First-principles data

[DFT (PBEsol)] M'-LuTaO4, (010) facet, 10.8-Å-thick slab: calculated minimum direct band gap = 4.142 eV
[DFT (r2SCAN)] Pb4 S2 Se1 Te1 [R3m, no. 160], (11-20) facet, 4.4-Å-thick slab (remark: doubtful: it includes the strain energy of another functional's geometry): γ_surf = 0.2 J m⁻²
[DFT (PBE)] marcasite FeS2 [Pnnm, no. 58], (001) facet, 8.5-Å-thick slab (remark: doubtful): mean nearest-neighbour distance = 2.162 angstrom, film thickness t from the outermost nuclear positions = 6.880 angstrom, minimum atomic pair distance r_min = 2.092 angstrom
[DFT (PBE)] NiGe [Pmmn], (010) surface, 8.4 Å film: work function = 4.6 eV
[DFT (LDA)] SrAg2AlSb [I4mm], (100) surface, 6.7 Å film: calculated E_g = 0.0 eV
[MACE-MPA-0 (machine-learned potential)] Al3BP4 [P-43m]: cell volume per atom = 18 Å3/atom
[DFT (PBEsol)] ordered Hf0.5Ti0.5Si, (010) slab, film thickness ~10 Å, plane indexed on the ordered lattice, Ta replacing the outermost Hf atoms: electronic DOS in a window of about ±0.2 eV centered on the Fermi energy = 0.705 states/eV per atom, near-E_F spin polarization = -3.50 %, highest spin moment of any atom = 0.045 μB
[HSE06@PBE] ordered W0.5Mo0.5Se2 [Pmmn, no. 59], 2D sheet, 3-layer slab: calculated minimum direct band gap = 1.690 eV [measured: bulk W0.5Mo0.5Se2 (alloy, P63/mmc): smallest direct gap 1.56 eV (optical absorption at room temperature)]